Q: What does SevenNet-0 (machine-learned potential) give for KLaRu2O6 (space group P4/mmm) (+2.4% uniaxial strain along [001])?
A: The volume is 13 Å³/atom.

Task: estimate the r2SCAN+D3(BJ) result for W2Mo2S3Te5 (space group No. 6) (uniaxially strained by -0.75% along [100]).
Answer: lattice constant a 5.791 Å, lattice constant b 3.394 Å, lattice constant c 14.00 Å, density 7.814 g/cm³, mean distance to the nearest neighbour 2.529 Å and shortest distance from W to its first shell of neighbours 2.386 Å

Q: What does DFT-PBE give for potassium silver thallium iodide (K2AgTlI6) (space group No. 225) (external pressure of 2 GPa)?
A: The lattice constant a is 11.67 Å, the density is 4.813 g/cm³, the mean distance to the nearest neighbour is 3.119 Å and the mean distance from the Tl site to its 6 nearest neighbours is 2.985 Å.

Q: What does MEAM (force field) give for intermetallic MnFeNi6 (space group No. 123)?
A: The elastic constant C44 is 100.8 GPa, the Poisson's ratio (Hill average) is 0.305, the longitudinal speed of sound in a polycrystal is 5.830 km/s, the transverse speed of sound in a polycrystal is 3.088 km/s and the elastic Debye temperature is 458.3 K.

Experiment gives unstrained Fe (Im-3m) a saturation moment per atom of 2.221 μB (0 K).
Q: What does SCAN give for alpha-Fe (uniaxially strained by +1.5% along [110])?
A: The net magnetic moment is 2.5 μB/atom.

Task: estimate the DFT (LDA) result for Cd5S2SeTe2 (space group I-4m2).
Answer: hole mass (harmonic mean over directions) 0.165 m_e

Task: estimate the PBE0@PBE result for RbOH (space group No. 63) ((001) biaxial strain, ε_∥ = +2%, ε_⊥ = 0).
Answer: calculated band gap 5.2 eV

Task: estimate the DFT (LDA) result for rubidium cadmium arsenide (RbCd4As3) (space group No. 166) ((0001) biaxial strain, ε_∥ = +2%, ε_⊥ = 0) (remark: doubtful).
Answer: density of states within about 0.2 eV of the Fermi level 0.046 states/eV per atom

Q: What does DFT-HSE06 give for Ba2SnPbO6 (space group Cmmm) (on the lattice of Ba2SnTiO6)?
A: The calculated smallest direct gap is 2.428 eV.

Measurements on unstrained AlAs (F-43m) find a band gap of 2.16 eV (approximate).
Q: What does RPBE give for aluminum arsenide (AlAs) ((110) biaxial strain, ε_∥ = +1.6%, ε_⊥ = 0)?
A: The calculated band gap is 1.4 eV.

Task: estimate the PET-MAD-S 1.6 (machine-learned potential) result for zirconium tantalum carbide (ZrTa4C5) (space group No. 12) (+0.8% (001) biaxial strain).
Answer: volume 12 Å³/atom

Q: What does DFT-HSE06 give for AlCl3 (space group C2/m) (-1% biaxial strain in the (001) plane)?
A: The calculated smallest direct gap is 6.655 eV.

Task: estimate the DFT (LDA) result for antiperovskite Sc3AlN.
Answer: formation energy -1.4 eV/atom

Task: estimate the MACE-MPA-0 (machine-learned potential) result for Mg14ZrSn (space group Amm2).
Answer: volume 23 Å³/atom

In experiments on unstrained Si3N4 (P31c), the optical gap is 5.6 eV (powder, diffuse reflectance edge).
Q: What does DFT-PBEsol give for alpha-Si3N4 (space group No. 159) (uniaxially strained by -3% along [1-100])?
A: The calculated band gap is 4.7 eV.

Task: estimate the DFT-PBE result for titanium iridium oxide (TiIrO4) (space group No. 14) (uniaxially strained by -1.5% along [001]).
Answer: volume 11 Å³/atom